| Crystal | Symmetry | System | measured | Functional | Remark | Result |
|---|---|---|---|---|---|---|
| Ga₄MnZnS₈ | C2, monoclinic | - | - | r2SCAN and HSE06 | - | total (electronic + ionic) dielectric constant 8 |
| β-HgI₂O₆ | - | - | - | r2SCAN+rVV10 and r2SCAN | signs depend on the cell's orientation | piezoelectric constant e34 0.22 C/m²; piezoelectric constant e36 -0.19 C/m² |
| YAgSb2 | P4/nmm | - | - | r2SCAN | - | superconducting Tc for a Coulomb pseudopotential of 0.10 0.18 K; superconducting Tc for a Coulomb pseudopotential of 0.16 0.00 K |
| Ga₂SiSe | I-42d, tetragonal | - | - | r2SCAN | - | frequency of the strongest IR mode 188 cm-1; IIR of the strongest band 270 km/mol; combined IR intensity of all vibrational modes 784 km/mol; maximum polar LO phonon wavenumber 416 cm-1 |
| CuRb₂Br₂Cl₂ | Cmce, orthorhombic | - | optical gap = 1.88 eV (powder, called the band gap by the source) | r2SCAN+rVV10 | - | theoretical energy gap 0.8 eV |
| CrB-type NiB | - | Ni 2p core level, reference: NiAl, in space group 221 | - | r2SCAN | - | core-electron binding energy (CEBE) measured from the Fermi level 853.46 eV; core-electron binding energy shift (ΔCEBE) 0.66 eV; initial-state core-level shift 0.74 eV; screening contribution to the core-level shift -0.09 eV |
| MoO₂ | R3m, rhombohedral | at a temperature of 300 K | - | r2SCAN+U+rVV10 | - | κL along a 200 W/mK; lattice thermal conductivity along [010] 200 W/mK; lattice thermal conductivity along the c axis 4.8 W/mK |
| Sr5Ta4O15 | P-3m1 | - | - | r2SCAN | - | average volume per atom 13 Å³/atom |